formula & space group & functional & average volume per atom [Å³/atom] & lab value \\
\hline
NbN & Pm$\bar{3}$m, cubic & r2SCAN meta-GGA & 12.7 & NbN (Fm-3m): volume 10.50 Å³/atom (diffraction) \\